First-principles data

compound	symmetry	system	experimental value	method	formation energy from the elements [eV atom⁻¹]
TiPt	Pnma	-	-	r2SCAN meta-GGA	-1.0
spinel silver tungstate	-	-	Ag2WO4 (phase not stated): formation enthalpy -221.2 kcal/mol (298 K)	DFT (PBE)	-1.2
Ni4Sb2O9	Cc	-	-	r2SCAN+U	-1.4
B2 ScPt	-	spin polarisation off	ScPt (Pm-3m): formation enthalpy -209.6 kJ/mol	r2SCAN meta-GGA	-1.3
Rb2ZnCo2S4	P4_2/nnm	-	-	r2SCAN meta-GGA	-0.9
MnFe2As3	P6_3/mcm	-	-	DFT (PBE)	-0.1
Ca2TeSe	R-3m	-	-	r2SCAN meta-GGA	-2.1
Na2Y2Sb2O	I4/mmm	-	-	r2SCAN+rVV10	-1.6